In4B2P3As3 in P3m1 (at 4 GPa) was studied in r²SCAN+rVV10, where its calculated band gap E_g equals 0.00 eV.
Cs2K2CdP2 in R-3m was studied in HSE06, where its calculated minimum direct energy gap equals 1.565 eV.
tetragonal Ca3SbBr2Cl in #123 was studied in PBEsol, where its E_f equals -1.84 eV/atom.
SnAs in P63/mmc (on the lattice of AlAs) was studied in PBEsol, where its density of electronic states g(E) within roughly 0.2 eV on either side of the Fermi level equals 0.280 states/eV per atom and its average Fermi velocity equals 9.867 10⁵ m/s.
Ge5C in I-4m2 was studied in r2SCAN, where its length of lattice vector a equals 3.748 Å, its c lattice constant equals 16.10 Å, its theoretical density equals 5.508 g/cm3 and its average nearest-neighbor distance ⟨d_NN⟩ equals 2.270 Å.
Within TPSS, tetragonal Ti3Mo2Ni in #123 (using the Ti3Mo2Al cell parameters) is found to have a density of electronic states g(E) within roughly 0.2 eV on either side of the Fermi level of 1.124 states/eV per atom.
Within LDA, HfScCoNi in Amm2 is found to have a density of electronic states g(E) within roughly 0.2 eV on either side of the Fermi level of 0.799 states/eV per atom and an average Fermi velocity of 3.138 10⁵ m/s.
Within HSE06, cubic NbCu5 in #216 (pressurized to 6 GPa) is found to have a volume of 12.5 A^3/atom.
Zn5S2SeTe2 in Cm was studied in r²SCAN+rVV10 (remark: doubtful), where its directional harmonic mean hole mass ⟨1/m_h*⟩⁻¹ equals 0.301 m0.
tetragonal VMn2Ga in #123 was studied in PBEsol+DMFT, where its highest long-lived on-site d-electron moment in the paramagnetic (PM) phase equals 1.721 μ_B, its largest instantaneous d-shell moment m_inst equals 2.593 μ_B and its quasiparticle mass enhancement equals 3.583.
monoclinic In2AlSb3 in #8 was studied in optPBE-vdW, where its volume equals 27.5 A^3/atom.
Within HSE12, tetragonal RuRh3Ga4 in #123 is found to have a density of electronic states g(E) within roughly 0.2 eV on either side of the Fermi level of 0.133 states/eV per atom.
In3Ga2As2Bi3 in R3m was studied in SevenNet-0 (machine-learned potential), where its Hill shear modulus equals 10.92 GPa, its E_VRH equals 29.66 GPa, its elastic constant C11 equals 47.01 GPa, its elastic constant C12 equals 26.48 GPa, its elastic constant C13 equals 27.62 GPa and its elastic constant C33 equals 58.42 GPa.
Within r²SCAN+rVV10, hexagonal Au3In in #194 is found to have a density of electronic states g(E) within roughly 0.2 eV on either side of the Fermi level of 0.312 states/eV per atom.
Li2CaPbBr6 in R3 was studied in PBEsol, where its volume equals 27.8 A^3/atom.
Within r2SCAN, monoclinic MgCu2In2S5 in #8 is found to have a length of lattice vector a of 20.50 Å, a lattice parameter b of 3.956 Å, a c lattice constant of 5.511 Å, a theoretical density of 4.177 g/cm3, an average nearest-neighbor distance ⟨d_NN⟩ of 2.353 Å and a β (conventional cell) of 105.5 °.
tetragonal HgGa2SnAs4 in #121 was studied in PET-MAD-S 1.6 (machine-learned potential), where its elastic constant C44 equals 41.30 GPa, its ν_H equals 0.279, its longitudinal wave velocity of the polycrystalline aggregate equals 4.025 km/s, its transverse sound velocity v_t of the polycrystalline aggregate equals 2.227 km/s and its θ_D from elastic constants equals 250.7 K.
When ZnS (4-layer polytype, P63mc) at ambient pressure is measured, the volume is 19.81 Å³/atom (diffraction). Within PBEsol, 4H-ZnS in P63mc (at 5 GPa) is found to have a volume of 18.2 A^3/atom.
Within LDA, tetragonal Ti5Mo3 in #123 is found to have an E_f of -0.08 eV/atom.
trigonal La3SeS2 in #164 (using the Y3SeS2 cell parameters) was studied in r2SCAN, where its ρλ along the c-axis equals 12.31 10⁻¹⁶ Ω m².
monoclinic AcLaTl2S4 in #10 was studied in MACE-MPA-0 (machine-learned potential), where its θ_D from elastic constants equals 186.4 K.
tetragonal Hf2TaAu in #123 was studied in r2SCAN, where its E_f equals -0.25 eV/atom.
Within GFN1-xTB (tight binding), Si2Ge3C in Imm2 (at 10 GPa) is found to have a calculated band gap E_g of 0.00 eV.
orthorhombic Y2InGa in #38 was studied in PET-OMAD-S (machine-learned potential), where its bulk modulus B equals 63 GPa.